First-principles data

[rVV10] Na2IrO3 [C2/m]: local spin moment on Ir = 0.47 μB [observed: ordered moment 0.22 μB (single crystal, for Ir, single-crystal neutron diffraction)]